First-principles data

- tetragonal Sc<sub>2</sub>SbP (P4/mmm): DFT (PBEsol) N(E) within ~0.4 eV of E<sub>F</sub> 0.159 states/eV per atom, Hill-averaged shear modulus G<sub>H</sub> 48.10 GPa, Hill Young's modulus E<sub>H</sub> 121.3 GPa, highest phonon frequency at q = 0 for the cell used in the calculation 295.5 1/cm, ΔE<sub>mix</sub> vs. Fm-3m ScSb and Fm-3m ScP 131.0 meV per atom, Poisson's ratio (Hill) 0.261
- hexagonal SiGe (P-6m2), (0001) in-plane biaxial strain of +3.6%: DFT-LDA energy relative to the unstrained structure 33.19 meV per atom, mean in-plane stress (negative in compression) 6.679 GPa
- MgCu2-type SrAl2 (Fd-3m): DFT (PBEsol) mass per unit volume 3.408 g/cc, mean NN distance 3.067 Å, cell parameter a 8.203 Å, average Sr-site bond length (16 nearest neighbors) 3.438 Å [measured: a = 8.325 Å; SrAl2 (orthorhombic, Imma): density 3.12 g/cm³]
- hexagonal TiNb<sub>2</sub>N<sub>3</sub> (P-6m2): DFT (PBE) enthalpy of formation -1.48 eV atom⁻¹
- cubic La<sub>3</sub>YN (Pm-3m): DFT (PBEsol) N(E) within ~0.2 eV of E<sub>F</sub> 1.033 states/eV per atom, Hill-averaged shear modulus G<sub>H</sub> 31.81 GPa, Hill Young's modulus E<sub>H</sub> 80.35 GPa, C11 94.56 GPa, C12 37.49 GPa, C44 34.20 GPa
- tetragonal B<sub>2</sub>AsSb (P-4m2), (001) in-plane biaxial strain of +1.2%: HSE06@PBE computed smallest valence-to-conduction band gap at the same k-point 1.329 eV
- hexagonal MgZnO<sub>2</sub> (P-6m2), uniaxial strain ε = -2% along [1-100]: PET-OMat-S (machine-learned potential) (remark: without LO-TO splitting) maximum zone-center phonon frequency (no LO-TO splitting) 503 1/cm
- tetragonal TiVC<sub>2</sub> (P4/mmm): DFT (PBEsol) (remark: without LO-TO splitting) maximum zone-center phonon frequency (no LO-TO splitting) 693 1/cm
- tetragonal TiRu<sub>2</sub>Ga (P4/mmm): DFT (PBEsol) mean atomic volume 13.7 Å³ per atom
- B1 CaO, (001) in-plane biaxial strain of +1.2%: DFT (PBE) m<sub>e</sub>* 0.59 m_e [measured: unstrained CaO (phase not stated): electron mass 0.5 m_e (700 K, Hall mobility)]
- tetragonal WCu<sub>2</sub>Pt (P4/mmm): DFT (PBEsol) N(E) within ~0.2 eV of E<sub>F</sub> 1.190 states/eV per atom, average v<sub>F</sub> 2.794 10⁵ m/s, Hill-averaged shear modulus G<sub>H</sub> 35.83 GPa, Hill Young's modulus E<sub>H</sub> 102.1 GPa, C11 308.3 GPa, C12 243.1 GPa
- perovskite KMgF<sub>3</sub> (Pm-3m), (001) in-plane biaxial strain of +2.4%: DFT (PBEsol) mean atomic volume 13.2 Å³ per atom [measured: unstrained KMgF3 (Pm-3m): volume 12.67 Å³/atom (diffraction)]
- Na3LiBr4 (Pm-3m): DFT (PBE) m<sub>e</sub>* 0.33 m_e
- trigonal NbAlC<sub>2</sub> (P3m1): DFT (PBE) (remark: doubtful: the cell's symmetry or starting geometry may have kept it from a lower structure) N(E) within ~0.2 eV of E<sub>F</sub> 0.282 states/eV per atom, average v<sub>F</sub> 4.073 10⁵ m/s
- rock-salt TiN (Fm-3m): DFT (PBE) mean atomic volume 9.6 Å³ per atom [measured: volume 9.49 Å³/atom (diffraction)]
- tetragonal GaBP<sub>2</sub> (P-4m2): GW (G0W0@PBE) computed bandgap energy 1.10 eV
- trigonal MgZnSe<sub>2</sub> (P3m1): DFT (PBEsol) enthalpy of formation -0.92 eV atom⁻¹
- trigonal Ga<sub>2</sub>AlN<sub>3</sub> (P3m1), (0001) in-plane biaxial strain of +3%: r2SCAN meta-GGA mean atomic volume 11.6 Å³ per atom
- rock-salt MgO, +2.25% [001]/[110] shear strain: DFT (PBEsol) mean NN distance 2.108 Å, minimum first-shell distance around O 2.108 Å, largest O–ligand distance in the first coordination shell 2.108 Å
- cesium silver indium chloride double perovskite (Fm-3m): r2SCAN meta-GGA mass per unit volume 4.013 g/cc, mean NN distance 2.792 Å, cell parameter a 10.51 Å, average In-site bond length (6 nearest neighbors) 2.539 Å [measured: a = 10.47 Å (cubic double perovskite (elpasolite), 300 K, powder XRD)]
- tetragonal LaIrSi<sub>3</sub> (I4mm), (001) in-plane biaxial strain of -1%: DFT (PBEsol) N(E) within ~0.2 eV of E<sub>F</sub> 0.316 states/eV per atom, direction-averaged Drude plasma frequency 3.945 eV, in-plane Drude plasma frequency 4.008 eV, Drude plasma energy ħω_p along the c axis 3.817 eV, direction-averaged resistivity scaling figure of merit (ρ<sub>0λ</sub>) 18.96 10⁻¹⁶ Ω m², ρλ perpendicular to the c-axis 18.77 10⁻¹⁶ Ω m²
- zinc-blende GaSb, external pressure of 2 GPa: MS2 directional harmonic mean hole mass ⟨1/m<sub>h</sub>*⟩⁻¹ 0.085 m_e [measured: GaSb (cubic, F-43m) at ambient pressure: hole mass 0.4 m_e]
- InAlN2 (P3m1): PBEsol on HSE06 bands + SOC direction-averaged μ<sub>e</sub> at 300 K 904.9 cm² V⁻¹ s⁻¹, basal-plane component of the electron mobility tensor at 300 K 867.0 cm² V⁻¹ s⁻¹, μ<sub>e</sub>,∥c (300 K) 980.8 cm² V⁻¹ s⁻¹, 300 K hole mobility μ<sub>p</sub>, avg. over crystal directions 34.67 cm² V⁻¹ s⁻¹, 300 K ab-plane hole mobility μ<sub>h</sub> 44.32 cm² V⁻¹ s⁻¹, hole drift mobility μ<sub>p</sub> (∥ c, T = 300 K) 15.38 cm² V⁻¹ s⁻¹
- Cu3Au-type Ag<sub>3</sub>Au: WC (remark: doubtful) N(E) within ~0.2 eV of E<sub>F</sub> 0.314 states/eV per atom, average v<sub>F</sub> 10.27 10⁵ m/s
- Cu (Fm-3m): DFT (PBE) N(E) within ~0.4 eV of E<sub>F</sub> 0.341 states/eV per atom
- L12 TiRh<sub>3</sub>: DFT (PBE) mean atomic volume 14.3 Å³ per atom [measured: volume 13.96 Å³/atom (diffraction)]
- body-centered cubic Mo: DFT (PBEsol) electron-phonon resistivity at 300 K 5.3 uOhm cm [measured: resistivity 5.2 μΩ cm (bulk)]
- B1 CaS, (001) in-plane biaxial strain of +0.75%: DFT-LDA (remark: doubtful) m<sub>e</sub>* 0.39 m_e
- MoSi2-type Ti2Pd (I4/mmm): PET-OMat-S (machine-learned potential) mean atomic volume 16.2 Å³ per atom [measured: volume 16.00 Å³/atom (diffraction)]
- tetragonal MgC<sub>2</sub> (I4/mmm): r2SCAN meta-GGA mean atomic volume 12.2 Å³ per atom
- rock-salt CaSe (Fm-3m), +2.25% uniaxial strain along [001], other dimensions held: GLLB-SC (remark: doubtful) m<sub>e</sub>* 0.41 m_e
- BeZnS2 (P3m1), +3% biaxial strain in the (0001) plane, other dimensions held: GW (G0W0@PBE) computed smallest valence-to-conduction band gap at the same k-point 4.464 eV